When ZrGeSi2O8 in I-4 ((001)-plane biaxial strain: +0.75%) is calculated with PBEsol, the average electron effective mass is 0.42 m₀.

We ran r2SCAN+rVV10 on ZnSiN2 (zinc silicon nitride) in R3m ((0001)-plane biaxial strain: -0.8%) and found that its theoretical min. direct gap is 1.119 eV.

We ran PBEsol on Zr2PbSiO8 in I-4m2 ([001] axis strained uniaxially by +2.4%) and found that its mean atomic volume is 12.5 Å³ per atom.

We ran rev-vdW-DF2 on TiZrTe4 in P2/m and found that its average distance from the Zr site to its 6 nearest neighbors is 2.881 angstrom.

We ran LDA on SnTiMoTe6 in Cm (biaxially strained by +1% in the (001) plane, cell otherwise fixed) and found that its theoretical E_gap is 0.00 eV.

When CoFe in Pm-3m is calculated with RPBE, the magnetic moment is 2.27 μB/atom. When it is measured, the saturation moment per atom is 2.35 μB (CsCl type (B2), atomically ordered).

When perovskite potassium magnesium hydride ((001)-plane biaxial strain: +1.5%) is calculated with SevenNet-l3i5 (machine-learned potential), the lowest zone-center optical phonon frequency (negative if imaginary) is 160.6 cm⁻¹.

When CaF2-type cobalt disilicide (under 3 GPa) is calculated with LAK, the mean atomic volume is 12.5 Å³ per atom. Experimentally, CoSi2 (Fm-3m) at ambient pressure has a volume of 12.87 Å³/atom (diffraction).

When SrTiO3 (strontium titanium trioxide) in Imma ((001)-plane biaxial strain: -1.6%) is calculated with PBE, the mean atomic volume is 12.0 Å³ per atom. As measured, unstrained SrTiO3 (Pm-3m) has a volume of 11.85 Å³/atom (diffraction).

When BiIn2GaO6 in R3 is calculated with PBEsol, the crystallographic density D_x is 7.978 g/cc, the average nearest-neighbour interatomic distance is 2.075 angstrom, the unit cell dimension a is 5.512 angstrom, the cell parameter along the c axis is 14.34 angstrom and the average distance from the Bi site to its 6 nearest neighbors is 2.371 angstrom.

We ran PBE on Si2CGe in P3m1 and found that its near-Fermi-level density of states (DOS, window half-width ≈ 0.4 eV) is 0.190 states/eV per atom.

We ran LDA on Ge2VSbTe5 in P3m1 ((0001)-plane biaxial strain: -2.25%) and found that its near-Fermi-level density of states (DOS, window half-width ≈ 0.2 eV) is 0.515 states/eV per atom, its spin polarization around the Fermi energy is 90.38 % and its maximum site-projected spin moment is 1.984 Bohr magnetons.

We ran PBEsol on NbCrN2 in Pmm2 (+2.4% uniaxial strain along [001]) and found that its mean atomic volume is 9.4 Å³ per atom.

When Sn2Ga2O5 in P-3m1 is calculated with vdW-DF-cx (remark: doubtful: it includes the strain energy of another functional's geometry), the formation energy from the elements is -1.35 eV atom⁻¹.

When ZnGe4S5 in I4/mmm is calculated with PBEsol, the mean atomic volume is 18.5 Å³ per atom.

We ran SevenNet-l3i5 (machine-learned potential) on Al2SbAs in P-4m2 and found that its arithmetic mean of the Voigt and Reuss shear moduli is 22.74 GPa, its E_Hill is 60.38 GPa, its single-crystal elastic constant C11 is 88.66 GPa, its single-crystal elastic constant C12 is 35.65 GPa, its single-crystal elastic constant C13 is 47.67 GPa and its single-crystal elastic constant C33 is 87.25 GPa.

We ran PET-OMat-S (machine-learned potential) on RuPt5GeSi5 in Pm (remark: without LO-TO splitting) and found that its highest-frequency Γ mode without LO–TO splitting is 394 cm⁻¹.

We ran PBE on FeRhPdSn in F-43m (at 15 GPa) and found that its near-Fermi-level density of states (DOS, window half-width ≈ 0.2 eV) is 0.912 states/eV per atom, its average Fermi velocity is 2.762 10⁵ m/s, its spin polarization around the Fermi energy is -46.71 % and its maximum site-projected spin moment is 2.944 Bohr magnetons.

We ran revTPSS on ilmenite-type manganese metagermanate ([0001] axis strained uniaxially by -1.2%) and found that its magnetic moment is 0.00 μB/atom.

We ran PBE on zinc-blende calcium monosulfide (remark: without LO-TO splitting) and found that its highest-frequency Γ mode without LO–TO splitting is 255 cm⁻¹. In experiments on CaS (Fm-3m), the highest zone-centre phonon is 229 cm⁻¹ (single crystal, infrared reflection).

When Sn2Ge3SiN8 in C2 ((001)-plane biaxial strain: +1.2%) is calculated with PBE, the E_strain is 3.508 meV atom⁻¹ and the direction-averaged in-plane stress σ_ip (positive for tension) is 3.881 GPa.

When orthorhombic lanthanum indium oxide in Pnma is calculated with PBEsol, the E − E(R-3c) is -47.20 meV atom⁻¹.

We ran WC on Co3Pt2Si10 in I4/mmm (remark: doubtful: it includes the strain energy of another functional's geometry) and found that its formation energy from the elements is -0.53 eV atom⁻¹.

We ran PBE on Ir3NiGe2Si2 in Pm (remark: doubtful: it includes the strain energy of another functional's geometry) and found that its formation energy from the elements is -0.48 eV atom⁻¹.

When Co6ZrSiGe5 in P6mm is calculated with MACE-MPA-0 (machine-learned potential), the mean atomic volume is 13.1 Å³ per atom.

When Ba2HfPbO6 in P4/mmm is calculated with SCAN (remark: doubtful), the hole effective mass (harmonic mean over directions) is 0.825 m₀.

We ran r²SCAN on HfW2TiSi4 in Pm and found that its unit cell dimension a is 6.106 angstrom, its b-axis lattice constant is 4.009 angstrom, its cell parameter along the c axis is 9.786 angstrom, its crystallographic density D_x is 9.794 g/cc, its average nearest-neighbour interatomic distance is 2.514 angstrom and its conventional unit-cell parameter β is 90.72 deg.

When HfOTe in P3m1 is calculated with rev-vdW-DF2, the near-Fermi-level density of states (DOS, window half-width ≈ 0.2 eV) is 0.313 states/eV per atom and the average Fermi velocity is 3.151 10⁵ m/s.

We ran GW (G0W0@PBE) on LaScO3 (lanthanum scandium oxide) in P3m1 (under 3 GPa) (remark: doubtful: the step to a band edge, which was taken from another method's bands, may not hold here) and found that its theoretical E_gap is 5.45 eV. Experimentally, LaScO3 (Pnma) at ambient pressure has a band gap of 6.0 eV (onset of optical conductivity).

When MgZn2O3 in C2/m is calculated with LDA, the mean atomic volume is 9.4 Å³ per atom.

When CaMg4Y in F-43m is calculated with MACE-MPA-0 (machine-learned potential), the K_0 is 35 GPa.

When a two-dimensional crystal of WMoS4 (in-plane uniaxial ε = +1%, ⊥ shortest lattice translation) is calculated with PW91, the theoretical E_gap is 1.78 eV.